Relaxed structures from a DFT study of Ti on Al's site in MgAl2O4 (Fd-3m)

They can include metastable forms and reference structures, such as a clean host or a free molecule. Learned potentials proposed many of the starting structures, and made any amorphous part.

A periodic cell (Al51Mg26O104Ti, atomic moments summing to 0.9 μB), relaxed in r2SCAN:
182
Lattice="12.1271 4.0424 0 4.0424 0 12.1271 0 -12.1271 4.0424" pbc="T T T"
Mg 9.088 1.011 1.013
O 1.911 -2.125 1.916
O 9.993 -2.131 1.913
O 4.152 0.08 1.88
O 12.235 0.122 1.921
Al 2.022 -4.035 2.026
Al 8.084 -2.02 2.021
Al 6.061 -0.004 2.015
Al 12.124 2.027 2.029
O 3.936 -4.146 2.133
O 6.176 -1.913 2.132
O 7.973 -0.109 2.134
O 10.207 2.13 2.133
Mg 7.078 -5.048 3.034
Mg 3.035 -1.006 3.032
Mg 11.11 -1.003 3.029
O 6.177 -8.201 3.934
O 12.006 -5.954 3.922
O 3.931 -5.949 3.931
O 2.132 -4.151 3.935
O 10.207 -4.153 3.921
O 7.975 -1.911 3.932
O 6.172 -0.112 3.929
O 12.002 2.126 3.938
Al 8.084 -8.088 4.043
Al 2.017 -6.063 4.035
Al 10.099 -6.065 4.037
Al 4.044 -4.039 4.043
Al 12.11 -4.037 4.022
Al 6.065 -2.021 4.042
Al 8.079 -0.002 4.045
Al 10.095 2.017 4.044
O 4.153 -10.248 4.121
O 1.884 -7.975 4.117
O 12.232 -2.122 4.144
O 9.993 -7.977 4.152
O 8.19 -6.176 4.154
O 5.956 -3.932 4.154
O 4.154 -2.129 4.152
O 1.881 0.078 4.153
O 9.989 0.109 4.154
O 8.187 1.91 4.16
Mg 0.985 -11.142 5.028
Mg 5.057 -7.07 5.038
Mg 9.101 -3.028 5.047
Mg 13.136 1.014 5.049
Mg 5.055 0.997 5.059
O 9.993 -6.175 5.95
O 12.217 -3.934 5.927
O 5.942 -10.219 5.952
Al 4.017 -10.148 6.022
O 3.885 -8.251 6.038
Al 1.988 -8.115 6.009
O 8.19 -7.973 5.954
O 1.918 -6.19 5.951
O 4.158 -3.929 5.952
O 5.955 -2.127 5.953
O 8.191 0.11 5.957
O 9.993 1.909 5.956
O 2.095 -10.024 6.145
Al 10.099 -8.086 6.065
Al 8.084 -6.06 6.065
Al 6.07 -4.036 6.065
Al 4.043 -2.021 6.064
Al 12.129 -2.022 6.055
Al 10.106 0 6.063
Al 14.142 4.036 6.062
O 12.005 -8.198 6.18
O 6.168 -5.953 6.19
O 7.983 -4.149 6.163
O 2.13 -1.916 6.174
O 10.219 -1.909 6.171
O 3.927 -0.114 6.175
O 12.022 -0.11 6.17
Mg 7.081 -9.104 7.068
Mg 11.119 -5.057 7.067
Mg 3.031 -5.039 7.068
Mg 7.077 -1.014 7.077
O 3.884 -10.132 7.918
O 2.046 -8.234 7.934
O 10.2 -8.201 7.979
O 7.996 -5.933 7.975
O 6.204 -4.121 7.975
O 3.931 -1.914 7.975
O 12.025 -1.91 7.968
O 10.224 -0.109 7.972
Al 1.986 -10.158 8.055
Ti 4.043 -8.085 8.084
Al 12.106 -8.098 8.094
Al 6.098 -6.012 8.115
Al 8.106 -4.029 8.075
Al 10.116 -2.017 8.083
Al 4.041 -0.003 8.084
Al 12.133 0.002 8.081
Al 14.147 2.021 8.085
O 6.039 -7.936 8.236
O 12.215 -6.194 8.194
O 10.011 -3.927 8.19
O 8.21 -2.127 8.189
O 5.953 0.108 8.192
O 14.041 0.112 8.197
O 12.237 1.911 8.194
O 4.201 -6.038 8.252
Mg 9.092 -7.071 9.102
Mg 5.051 -3.036 9.095
Mg 13.131 -3.024 9.101
Mg 9.102 1.004 9.098
O 12.229 -7.978 10.007
O 14.043 -6.174 9.98
O 5.99 -6.146 10.025
O 8.207 -3.929 9.989
O 10.006 -2.13 9.993
O 4.149 0.103 9.994
O 12.24 0.109 9.993
O 14.037 1.914 9.995
Al 8.083 -10.105 10.115
O 4.199 -7.919 10.131
Al 12.127 -6.067 10.104
Al 4.068 -6.022 10.148
Al 10.112 -4.041 10.104
Al 8.089 -2.026 10.098
Al 6.063 -0.007 10.102
Al 14.152 0.005 10.111
Al 12.128 2.02 10.106
O 6.167 -9.98 10.219
O 7.994 -8.194 10.243
Al 6.097 -8.055 10.161
O 10.218 -5.952 10.219
O 12.021 -4.154 10.214
O 3.933 -4.122 10.247
O 6.174 -1.917 10.211
O 14.27 -1.908 10.217
O 7.977 -0.122 10.206
O 10.22 2.13 10.213
Mg 3.028 -9.1 11.131
Mg 11.111 -9.1 11.122
Mg 7.1 -5.027 11.142
Mg 11.125 -1.011 11.113
Mg 15.156 3.029 11.117
O 7.98 -10.005 12.025
O 14.256 -8.195 12.015
O 12.021 -5.951 12.015
O 3.932 -5.921 12.048
O 10.219 -4.15 12.017
O 7.978 -1.923 12.005
O 6.175 -0.12 12.008
O 14.248 -0.102 12.024
O 12.016 2.129 12.018
Al 6.067 -10.107 12.134
O 6.201 -8.195 12.053
Al 8.101 -8.09 12.148
Al 10.112 -6.062 12.132
Al 4.036 -4.024 12.145
Al 12.128 -4.039 12.125
Al 6.064 -2.021 12.127
Al 14.15 -2.013 12.131
Al 8.092 -0.019 12.109
Al 10.104 2.013 12.123
O 4.154 -10.221 12.239
O 10.005 -7.974 12.248
O 8.205 -6.173 12.248
O 5.953 -3.923 12.247
O 14.035 -3.927 12.235
O 4.15 -2.12 12.249
O 12.239 -2.129 12.236
O 10.007 0.102 12.23
Mg 5.052 -7.069 13.139
Mg 13.133 -7.079 13.135
Mg 9.099 -3.029 13.138
O 5.951 -10.223 14.041
O 10.004 -6.171 14.045
O 12.233 -3.931 14.034
Al 4.037 -10.11 14.145
O 8.206 -7.974 14.052
Al 14.14 -4.044 14.14
O 3.921 -8.196 14.245
Al 10.114 -8.084 14.155
Al 8.09 -6.059 14.152
O 12.021 -8.196 14.262
O 14.251 -5.957 14.252
O 6.176 -5.946 14.256
Mg 7.075 -9.1 15.158

A periodic cell (Al23Mg12O48Ti, charge +1), relaxed in HSE06 with forces of up to 0.23 eV/Å left:
84
Lattice="-8.0847 -4.0424 4.0424 -4.0424 4.0424 8.0847 -4.0424 8.0847 -4.0424" pbc="T T T"
Al -4.032 6.103 -1.983
O -5.933 6.169 -1.914
O -9.988 3.938 -0.106
O -4.149 6.176 -0.1
O -5.951 7.969 -0.113
Al -2.02 2.02 0.006
Al -8.075 4.042 -0.008
Al -6.062 6.065 0.001
O -3.927 1.91 0.111
O -6.172 4.16 0.112
O -7.974 5.951 0.098
Mg -7.062 1.007 1.012
Mg -11.12 5.059 1.005
Mg -7.054 9.115 0.983
O -3.927 0.107 1.91
O -10.219 1.904 1.906
O -2.131 1.91 1.913
O -7.977 4.146 1.905
O -6.189 5.958 1.916
Al -2.022 0.005 2.017
Al -4.04 2.02 2.02
Al -6.059 4.037 2.024
Al -8.09 6.025 1.981
O -8.187 -0.106 2.134
Al -10.066 0.005 2.058
O -5.949 2.132 2.13
O -12.231 3.939 2.137
O -4.154 3.934 2.133
O -9.987 6.181 2.137
O -8.195 7.972 2.108
Mg -5.054 -1.007 3.023
Mg -9.087 3.025 3.038
Mg -5.023 7.055 3.013
O -8.197 -1.908 3.928
O -9.992 -0.106 3.937
O -4.153 2.133 3.93
O -5.952 3.93 3.933
O -8.198 6.152 3.927
O -10.016 7.972 3.93
Al -8.083 -0.001 4.042
Al -6.061 2.022 4.036
Al -4.039 4.043 4.041
Al -10.144 6.024 4.034
Ti -8.082 8.085 4.042
O -6.175 0.106 4.148
Al -12.133 4.042 4.051
O -10.219 4.146 4.148
O -7.968 1.907 4.157
O -12.027 5.951 4.151
O -6.148 8.198 4.154
O -7.968 10.019 4.156
Mg -11.113 1.007 5.063
Mg -7.055 5.03 5.07
Mg -11.142 9.115 5.071
O -7.978 0.107 5.95
O -10.21 5.958 5.935
Al -6.1 -0.006 6.026
O -6.168 1.894 5.957
O -12.013 4.159 5.953
O -3.931 4.154 5.954
O -7.969 8.198 5.978
Al -8.088 2.023 6.065
Al -10.101 4.037 6.066
Al -12.125 6.063 6.063
O -9.995 2.132 6.175
O -8.193 3.931 6.173
O -14.041 6.17 6.192
O -5.956 6.19 6.17
O -12.237 7.967 6.174
Mg -9.102 -1.007 7.071
Mg -5.069 3.054 7.056
Mg -9.112 7.055 7.101
O -8.195 2.133 7.972
O -9.991 3.935 7.971
O -12.224 6.177 7.976
Al -10.105 2.021 8.084
Al -8.083 4.043 8.086
Al -14.107 6.101 8.093
O -10.215 0.107 8.198
O -12.014 1.911 8.198
O -6.17 4.154 8.193
O -10.213 1.911 9.994
Al -10.107 0.006 10.103
Al -12.12 2.02 10.105

A periodic cell (Al23Mg12O48Ti, net moment 1 μB), relaxed in HSE06:
84
Lattice="-8.0847 -4.0424 4.0424 -4.0424 4.0424 8.0847 -4.0424 8.0847 -4.0424" pbc="T T T"
Al -4.019 6.096 -1.989
Al -6.062 8.084 -2.018
O -5.94 6.173 -1.913
O -9.969 3.952 -0.119
O -4.157 6.193 -0.085
O -5.964 7.972 -0.108
Al -2.02 2.023 0.002
Al -8.064 4.042 -0.019
Al -6.061 6.064 0
O -3.927 1.907 0.114
O -6.159 4.156 0.107
O -7.966 5.934 0.085
Mg -7.073 1.012 1.012
Mg -11.135 5.028 0.992
Mg -7.074 9.102 0.998
O -3.93 0.108 1.912
O -10.184 1.937 1.933
O -2.132 1.909 1.912
O -7.966 4.135 1.883
O -6.183 5.954 1.913
Al -4.04 2.021 2.021
Al -6.06 4.043 2.017
Al -8.103 6.032 1.988
O -8.235 7.926 2.012
O -8.184 -0.106 2.142
Al -10.079 0.027 2.062
O -5.948 2.134 2.13
O -4.151 3.934 2.13
O -10.024 6.148 2.109
O -12.242 3.95 2.158
Mg -5.051 -1.013 3.032
Mg -9.073 3.057 3.05
Mg -5.042 7.066 3.027
O -8.199 -1.918 3.924
O -4.153 2.135 3.928
O -5.949 3.928 3.931
O -8.234 6.052 3.884
O -10.067 7.941 3.9
O -9.976 -0.108 3.953
Al -8.083 0 4.042
Al -6.061 2.019 4.04
Al -4.04 4.043 4.039
Al -10.132 6.021 4.019
Ti -8.083 8.085 4.042
O -6.189 0.108 4.131
Al -12.144 4.042 4.061
O -7.967 1.918 4.16
O -10.239 4.133 4.161
O -12.032 5.941 4.159
O -6.098 8.228 4.184
O -7.931 10.118 4.2
Mg -11.115 1.014 5.053
Mg -7.07 5.037 5.057
Mg -11.123 9.103 5.057
O -7.981 0.107 5.942
O -3.93 4.159 5.948
O -10.207 5.955 5.941
Al -6.087 -0.027 6.022
O -6.163 1.897 5.957
O -12.017 4.16 5.967
Al -8.08 2.017 6.066
Al -10.105 4.041 6.067
Al -12.125 6.064 6.063
O -7.931 8.244 6.072
O -9.992 2.132 6.179
O -8.193 3.926 6.179
O -14.043 6.172 6.186
O -5.96 6.188 6.169
O -12.233 7.967 6.159
Mg -9.093 -1.012 7.072
Mg -5.053 3.048 7.069
Mg -9.091 7.067 7.087
O -8.194 2.132 7.974
O -9.993 3.933 7.976
O -12.218 6.186 7.968
Al -10.104 2.021 8.085
Al -8.083 4.042 8.088
Al -14.118 6.106 8.107
O -10.215 0.109 8.194
O -12.014 1.91 8.195
O -6.174 4.157 8.196
O -10.215 1.911 9.99
Al -10.102 0.001 10.102
Al -12.127 2.025 10.103

A periodic cell (Al23Mg12O48Ti, charge -1, net moment 2 μB), relaxed in HSE06:
84
Lattice="-8.0847 -4.0424 4.0424 -4.0424 4.0424 8.0847 -4.0424 8.0847 -4.0424" pbc="T T T"
Al -4.004 6.104 -1.991
Al -6.064 8.082 -2.01
O -5.946 6.179 -1.914
O -9.944 3.965 -0.133
O -4.167 6.204 -0.071
O -5.981 7.973 -0.099
Al -2.02 2.023 -0.004
Al -8.051 4.042 -0.032
Al -6.061 6.064 -0.001
O -3.93 1.908 0.111
O -6.142 4.155 0.099
O -7.955 5.922 0.072
Mg -7.087 1.017 1.009
Mg -11.149 4.986 0.975
Mg -7.089 9.093 1.027
O -3.935 0.11 1.913
O -2.136 1.911 1.912
O -7.95 4.12 1.861
O -6.178 5.948 1.913
O -10.158 1.97 1.967
Al -4.04 2.021 2.021
Al -6.058 4.045 2.01
Al -8.119 6.024 1.991
O -8.265 7.891 1.954
Al -10.072 0.053 2.052
O -5.945 2.131 2.13
O -4.145 3.933 2.129
O -10.05 6.116 2.075
O -8.167 -0.112 2.159
O -12.257 3.965 2.181
Mg -5.049 -1.017 3.046
Mg -5.067 7.077 3.048
Mg -9.059 3.1 3.066
O -8.278 5.95 3.847
O -8.201 -1.931 3.924
O -4.151 2.135 3.931
O -5.944 3.93 3.931
O -10.171 7.891 3.859
O -9.965 -0.112 3.958
Al -8.082 0 4.042
Al -6.061 2.019 4.046
Al -4.038 4.043 4.04
Al -10.134 6.024 4.005
Ti -8.083 8.085 4.042
O -6.199 0.112 4.126
Al -12.157 4.042 4.074
O -7.965 1.932 4.16
O -10.264 4.12 4.175
O -12.053 5.922 4.17
O -5.994 8.279 4.225
O -7.887 10.219 4.238
Mg -11.115 1.016 5.039
Mg -7.08 5.053 5.045
Mg -11.099 9.092 5.036
O -7.999 0.112 5.925
O -3.929 4.155 5.947
O -10.212 5.948 5.947
Al -6.093 -0.053 6.032
O -6.167 1.9 5.958
O -12.025 4.155 5.983
Al -8.079 2.019 6.064
Al -10.114 4.044 6.067
Al -12.125 6.064 6.063
O -12.225 7.972 6.144
Al -14.136 8.083 6.06
O -7.9 8.279 6.131
O -9.995 2.131 6.18
O -8.194 3.93 6.18
O -14.039 6.18 6.179
O -5.955 6.185 6.169
Mg -9.079 -1.017 7.075
Mg -5.043 3.032 7.082
Mg -9.077 7.077 7.058
O -8.194 2.134 7.974
O -9.996 3.933 7.98
O -12.196 6.205 7.957
Al -10.104 2.021 8.085
Al -8.085 4.042 8.087
Al -14.116 6.103 8.121
O -10.211 0.109 8.189
O -12.014 1.908 8.194
O -6.179 4.155 8.196
O -10.212 1.912 9.989
Al -12.128 2.023 10.105

A periodic cell (Al23Mg12O48Ti, charge -3, net moment 2 μB), relaxed in HSE06 with forces of up to 0.14 eV/Å left:
84
Lattice="-8.0847 -4.0424 4.0424 -4.0424 4.0424 8.0847 -4.0424 8.0847 -4.0424" pbc="T T T"
Al -3.961 6.146 -1.98
Al -6.083 8.075 -2.005
O -5.95 6.185 -1.932
O -3.757 4.375 -1.82
O -9.937 3.979 -0.163
Al -8.013 4.026 -0.096
O -4.199 6.23 -0.058
O -6.031 7.966 -0.109
Al -1.982 2.025 0.028
O -6.103 4.117 0.005
O -7.957 5.901 0.012
Al -6.057 6.028 -0.042
O -3.915 1.917 0.122
Mg -7.119 1.033 0.994
Mg -11.153 4.94 0.973
Mg -7.112 9.069 1.065
O -7.915 4.071 1.76
O -6.173 5.897 1.822
O -3.947 0.117 1.908
O -2.135 1.911 1.927
Al -8.138 5.988 1.928
O -8.283 7.84 1.948
Al -4.043 2.028 2.016
O -10.117 2.11 2.009
Al -6.046 4.032 1.96
O -10.125 6.132 2
Al -10.118 8.029 2.007
Al -10.044 0.061 2.08
O -5.938 2.127 2.122
O -4.134 3.935 2.122
O -8.117 -0.102 2.208
O -12.289 3.977 2.189
Mg -5.06 -1 3.048
Mg -9.007 3.241 3.118
Mg -5.251 7.037 3.147
O -8.458 5.674 3.67
O -10.177 7.84 3.842
O -4.146 2.14 3.937
O -5.954 3.943 3.922
O -8.143 -1.915 3.982
O -9.917 -0.101 4.008
Al -4.059 4.063 4.042
Al -10.199 5.987 3.985
Al -8.054 0.019 4.071
O -6.182 0.15 4.132
Al -6.062 2.053 4.055
Al -12.221 4.026 4.113
O -7.955 1.968 4.17
O -10.366 4.071 4.21
O -12.114 5.901 4.168
Ti -7.969 7.842 4.154
O -7.878 10.176 4.246
Mg -11.131 1.034 5.006
Mg -7.105 5.295 5.012
Mg -11.06 9.069 5.012
O -7.993 0.151 5.943
O -6.152 1.912 5.973
O -12.119 4.118 6.023
O -3.905 4.144 5.955
O -10.301 5.898 5.95
Al -14.129 8.075 6.042
Al -8.07 2.055 6.062
Al -10.165 4.032 6.078
Al -12.167 6.029 6.068
O -12.233 7.967 6.093
O -10.002 2.128 6.186
O -8.202 3.947 6.169
O -14.057 6.185 6.175
O -5.835 6.142 6.292
Mg -8.982 7.038 6.879
Mg -9.076 -1 7.064
Mg -5.026 3.024 7.098
O -12.182 6.231 7.926
O -8.187 2.141 7.978
O -10.002 3.936 7.991
Al -10.108 2.029 8.082
Al -8.083 4.063 8.064
O -10.215 0.117 8.178
O -12.001 1.917 8.209
O -6.169 4.144 8.22
Al -14.105 6.148 8.164
O -13.943 4.379 8.369
O -10.197 1.911 9.989
Al -12.098 2.025 10.142

A periodic cell (Al23Mg12O48Ti, charge -2, net moment 3 μB), relaxed in HSE06:
84
Lattice="-8.0847 -4.0424 4.0424 -4.0424 4.0424 8.0847 -4.0424 8.0847 -4.0424" pbc="T T T"
Al -3.983 6.112 -1.985
Al -6.076 8.078 -2.014
O -5.949 6.179 -1.925
O -9.949 3.963 -0.153
Al -8.036 4.034 -0.069
O -4.191 6.223 -0.06
O -6.011 7.971 -0.11
Al -2.002 2.028 0.009
O -7.961 5.911 0.037
Al -6.064 6.049 -0.023
O -3.925 1.917 0.106
O -6.125 4.14 0.052
Mg -7.109 1.027 1
Mg -11.152 4.96 0.973
Mg -7.108 9.077 1.048
O -7.936 4.096 1.8
O -3.945 0.116 1.906
O -2.139 1.913 1.917
O -6.181 5.924 1.87
O -8.275 7.86 1.95
O -10.133 2.049 1.993
Al -4.043 2.028 2.015
Al -6.057 4.041 1.982
Al -8.137 6.007 1.951
O -10.092 6.118 2.033
Al -10.113 8.035 2.012
Al -10.04 0.078 2.085
O -5.943 2.134 2.125
O -4.143 3.936 2.123
O -8.127 -0.105 2.199
O -12.277 3.963 2.176
Mg -5.059 -1.005 3.045
Mg -9.03 3.177 3.095
Mg -5.156 7.072 3.084
O -8.379 5.779 3.746
O -8.175 -1.93 3.949
O -4.15 2.144 3.933
O -5.953 3.949 3.928
O -10.174 7.86 3.85
O -9.926 -0.105 3.998
Al -4.051 4.057 4.04
Al -10.173 6.008 3.988
Al -8.059 0.007 4.066
O -6.186 0.136 4.136
Al -6.061 2.04 4.052
Al -12.193 4.034 4.088
Ti -7.992 7.898 4.131
O -7.956 1.954 4.169
O -10.325 4.096 4.189
O -12.088 5.911 4.163
O -7.885 10.147 4.24
O -5.876 8.353 4.307
Mg -11.125 1.027 5.017
Mg -7.092 5.165 5.032
Mg -11.077 9.077 5.017
O -7.989 0.136 5.939
O -10.254 5.924 5.943
O -6.158 1.912 5.966
O -12.073 4.14 5.999
O -3.924 4.15 5.952
Al -8.073 2.04 6.064
Al -10.143 4.041 6.067
Al -12.147 6.048 6.061
O -12.235 7.971 6.114
O -10 2.134 6.182
O -8.197 3.949 6.172
O -14.05 6.179 6.176
O -5.901 6.178 6.225
O -7.818 8.352 6.248
Mg -9.041 7.072 6.97
Mg -9.08 -1.005 7.066
Mg -5.024 3.012 7.101
O -12.185 6.224 7.934
O -8.192 2.144 7.974
O -10.002 3.936 7.981
Al -10.11 2.028 8.082
Al -8.085 4.057 8.073
Al -14.11 6.112 8.142
O -10.219 0.116 8.18
O -12.019 1.917 8.199
O -6.172 4.15 8.201
O -10.208 1.913 9.986
Al -10.096 -0.007 10.091
Al -12.116 2.028 10.123

A periodic cell (Al23Mg12O48Ti, charge +1), relaxed in DD-RSH-CAM:
84
Lattice="-8.0847 -4.0424 4.0424 -4.0424 4.0424 8.0847 -4.0424 8.0847 -4.0424" pbc="T T T"
Al -4.034 6.101 -1.983
O -5.932 6.174 -1.911
O -9.985 3.933 -0.109
O -4.151 6.18 -0.105
O -5.947 7.965 -0.116
Al -2.02 2.021 0.005
Al -8.074 4.042 -0.009
Al -6.061 6.063 -0.001
O -3.924 1.906 0.116
O -6.176 4.162 0.116
O -7.971 5.947 0.105
Mg -7.062 1.007 1.013
Mg -11.12 5.059 1.004
Mg -7.053 9.117 0.98
O -3.923 0.112 1.906
O -10.223 1.901 1.901
O -2.134 1.906 1.908
O -7.974 4.152 1.902
O -6.191 5.953 1.91
Al -2.022 0.005 2.018
Al -4.04 2.021 2.021
Al -6.058 4.037 2.024
Al -8.089 6.025 1.983
O -8.193 -0.108 2.137
Al -10.067 0.004 2.059
O -5.947 2.136 2.134
O -12.234 3.933 2.14
O -4.157 3.931 2.136
O -9.985 6.184 2.14
O -8.196 7.971 2.11
Mg -5.053 -1.007 3.021
Mg -9.087 3.026 3.037
Mg -5.021 7.053 3.012
O -8.2 -1.904 3.925
O -9.987 -0.108 3.932
O -4.157 2.136 3.926
O -5.948 3.925 3.929
O -8.197 6.153 3.927
O -10.015 7.971 3.929
Al -8.082 0 4.042
Al -6.061 2.021 4.037
Al -4.039 4.042 4.04
Al -10.142 6.026 4.037
Ti -8.083 8.084 4.042
Al -12.134 4.042 4.051
O -6.177 0.108 4.153
O -7.966 1.904 4.159
O -10.223 4.152 4.151
O -12.02 5.947 4.153
O -6.15 8.2 4.156
O -7.968 10.017 4.158
Mg -11.112 1.007 5.063
Mg -7.052 5.027 5.072
Mg -11.144 9.117 5.072
O -7.972 0.108 5.947
O -12.009 4.162 5.949
O -3.927 4.16 5.95
O -10.215 5.953 5.934
Al -6.099 -0.004 6.026
O -6.172 1.893 5.953
O -7.969 8.199 5.974
Al -8.088 2.021 6.064
Al -10.101 4.037 6.067
Al -12.125 6.064 6.063
O -9.991 2.136 6.178
O -8.196 3.925 6.177
O -14.036 6.174 6.193
O -5.95 6.192 6.174
O -12.241 7.965 6.178
Mg -9.104 -1.008 7.072
Mg -5.07 3.058 7.055
Mg -9.112 7.053 7.104
O -8.199 2.136 7.967
O -9.989 3.931 7.967
O -12.23 6.18 7.973
Al -10.104 2.021 8.085
Al -8.085 4.042 8.086
Al -14.108 6.102 8.09
O -10.219 0.111 8.202
O -12.009 1.906 8.201
O -6.175 4.159 8.198
O -10.217 1.907 9.991
Al -10.107 0.005 10.102
Al -12.12 2.021 10.105

A periodic cell (Al23Mg12O48Ti, net moment 1 μB), relaxed in DD-RSH-CAM:
84
Lattice="-8.0847 -4.0424 4.0424 -4.0424 4.0424 8.0847 -4.0424 8.0847 -4.0424" pbc="T T T"
Al -4.018 6.096 -1.988
Al -6.062 8.084 -2.018
O -5.937 6.175 -1.911
O -9.967 3.948 -0.122
O -4.16 6.196 -0.089
O -5.959 7.967 -0.113
Al -2.02 2.024 0.002
Al -8.065 4.043 -0.017
Al -6.061 6.064 0
O -3.923 1.904 0.117
O -6.164 4.16 0.112
O -7.963 5.931 0.089
Mg -7.072 1.013 1.012
Mg -11.135 5.028 0.992
Mg -7.075 9.1 0.993
O -3.926 0.111 1.908
O -10.186 1.935 1.931
O -2.136 1.905 1.908
O -7.963 4.14 1.881
O -6.186 5.952 1.91
Al -4.04 2.021 2.021
Al -6.061 4.044 2.017
Al -8.105 6.031 1.988
O -8.24 7.923 2.014
O -8.187 -0.109 2.146
Al -10.075 0.029 2.064
O -5.945 2.138 2.134
O -4.155 3.931 2.134
O -10.022 6.15 2.111
O -12.245 3.945 2.16
Mg -5.051 -1.014 3.031
Mg -9.072 3.056 3.05
Mg -5.038 7.068 3.028
O -8.202 -1.915 3.921
O -9.972 -0.11 3.95
O -4.157 2.139 3.924
O -5.945 3.924 3.927
O -8.24 6.054 3.882
O -10.068 7.936 3.895
Al -8.083 0 4.042
Al -6.061 2.018 4.04
Al -4.04 4.043 4.039
Al -10.135 6.019 4.018
Ti -8.083 8.085 4.042
O -6.193 0.111 4.135
Al -12.142 4.041 4.059
O -7.963 1.915 4.164
O -10.241 4.136 4.165
O -12.03 5.935 4.163
O -6.098 8.234 4.189
O -7.926 10.115 4.202
Mg -11.115 1.014 5.054
Mg -7.07 5.033 5.056
Mg -11.127 9.101 5.056
O -7.979 0.109 5.938
O -3.927 4.163 5.944
O -10.209 5.953 5.938
Al -6.09 -0.029 6.02
O -6.166 1.894 5.954
O -12.013 4.164 5.962
Al -8.08 2.016 6.066
Al -10.106 4.041 6.067
Al -12.125 6.064 6.063
O -7.925 8.246 6.07
O -9.989 2.136 6.182
O -8.196 3.922 6.182
O -14.041 6.174 6.189
O -5.957 6.191 6.172
O -12.237 7.963 6.164
Mg -9.093 -1.013 7.072
Mg -5.053 3.052 7.071
Mg -9.091 7.069 7.091
O -8.197 2.137 7.97
O -9.989 3.93 7.972
O -12.22 6.192 7.964
Al -10.104 2.021 8.085
Al -8.083 4.042 8.088
Al -14.115 6.108 8.109
O -10.218 0.112 8.198
O -12.01 1.906 8.199
O -6.178 4.161 8.2
O -10.219 1.907 9.987
Al -10.102 0.001 10.103
Al -12.127 2.026 10.104

A periodic cell (Al23Mg12O48Ti, charge -1, net moment 2 μB), relaxed in DD-RSH-CAM:
84
Lattice="-8.0847 -4.0424 4.0424 -4.0424 4.0424 8.0847 -4.0424 8.0847 -4.0424" pbc="T T T"
Al -4.004 6.1 -1.99
Al -6.063 8.08 -2.012
O -5.944 6.179 -1.913
O -9.944 3.957 -0.135
O -4.17 6.209 -0.075
O -5.975 7.967 -0.106
Al -2.02 2.024 -0.004
Al -8.054 4.042 -0.029
Al -6.061 6.064 -0.001
O -3.926 1.904 0.117
O -6.149 4.161 0.106
O -7.952 5.917 0.075
Mg -7.087 1.016 1.01
Mg -11.146 4.989 0.978
Mg -7.09 9.088 1.016
O -3.931 0.113 1.91
O -2.139 1.907 1.91
O -7.948 4.128 1.861
O -6.179 5.947 1.912
O -8.275 7.889 1.944
O -10.162 1.967 1.963
Al -4.04 2.021 2.021
Al -6.059 4.047 2.012
Al -8.119 6.028 1.99
Al -10.07 0.055 2.055
O -5.941 2.135 2.132
O -4.149 3.93 2.132
O -10.046 6.118 2.079
O -8.169 -0.116 2.167
O -12.259 3.957 2.18
Mg -5.049 -1.016 3.047
Mg -5.057 7.083 3.048
Mg -9.062 3.097 3.063
O -8.277 5.961 3.848
O -10.181 7.889 3.849
O -8.205 -1.931 3.919
O -4.155 2.139 3.925
O -5.94 3.925 3.927
O -9.958 -0.116 3.955
Al -8.082 0 4.043
Al -6.061 2.019 4.046
Al -4.037 4.043 4.04
Al -10.134 6.028 4.006
Ti -8.083 8.085 4.042
O -6.206 0.115 4.128
Al -12.154 4.042 4.07
O -7.961 1.932 4.164
O -10.264 4.128 4.177
O -12.05 5.917 4.172
O -5.984 8.28 4.235
O -7.888 10.209 4.237
Mg -11.115 1.016 5.038
Mg -7.081 5.043 5.044
Mg -11.109 9.087 5.035
O -7.996 0.116 5.918
O -3.925 4.159 5.942
O -10.213 5.947 5.946
Al -6.096 -0.054 6.029
O -6.17 1.9 5.955
O -12.018 4.16 5.976
Al -8.079 2.019 6.064
Al -10.113 4.047 6.066
Al -12.125 6.064 6.064
Al -14.137 8.081 6.061
O -7.89 8.28 6.14
O -9.993 2.135 6.184
O -8.198 3.925 6.185
O -14.037 6.18 6.181
O -5.953 6.185 6.172
O -12.232 7.967 6.15
Mg -9.078 -1.017 7.075
Mg -5.042 3.042 7.084
Mg -9.076 7.082 7.068
O -8.2 2.138 7.97
O -9.993 3.93 7.976
O -12.2 6.21 7.955
Al -10.104 2.021 8.085
Al -8.085 4.042 8.087
Al -14.115 6.1 8.121
O -10.215 0.112 8.193
O -12.008 1.904 8.198
O -6.183 4.159 8.2
O -10.215 1.907 9.986
Al -12.128 2.023 10.104
